{"formula": "Al5NP3As", "sg": "Cm, #8", "xc": "GFN1-xTB (tight binding)", "arithmetic mean of the Voigt and Reuss shear moduli [GPa]": 35.85, "Hill-averaged Young's modulus [GPa]": 92.04}
{"formula": "VZr5N6", "sg": "C2/m, #12", "xc": "MACE-MPA-0 (machine-learned potential)", "arithmetic mean of the Voigt and Reuss shear moduli [GPa]": 121.9, "Hill-averaged Young's modulus [GPa]": 311.6, "Poisson's ratio (Hill)": 0.278, "longitudinal sound speed in the polycrystalline material [km/s]": 7.564, "polycrystalline shear wave velocity [km/s]": 4.193, "Debye temperature (elastic) [K]": 610.8}
{"formula": "trigonal Te", "sg": "P3221", "measured": "shear modulus 16 GPa (trigonal), Young's modulus 41 GPa, C11 33 GPa (single crystal), C12 8.45 GPa (single crystal), C13 25.7 GPa (trigonal, single crystal, 298 K), C33 71 GPa (single crystal)", "xc": "PBE+D3", "arithmetic mean of the Voigt and Reuss shear moduli [GPa]": 22.71, "Hill-averaged Young's modulus [GPa]": 55.47, "single-crystal elastic constant C11 [GPa]": 52.23, "single-crystal elastic constant C12 [GPa]": 11.65, "single-crystal elastic constant C13 [GPa]": 27.58, "single-crystal elastic constant C33 [GPa]": 74.92}
{"formula": "Ga3PSb2", "sg": "I-4m2", "xc": "r²SCAN+D3(BJ)-ATM", "arithmetic mean of the Voigt and Reuss shear moduli [GPa]": 40.27, "Hill-averaged Young's modulus [GPa]": 99.87, "single-crystal elastic constant C11 [GPa]": 125.1, "single-crystal elastic constant C12 [GPa]": 21.79, "single-crystal elastic constant C13 [GPa]": 44.87}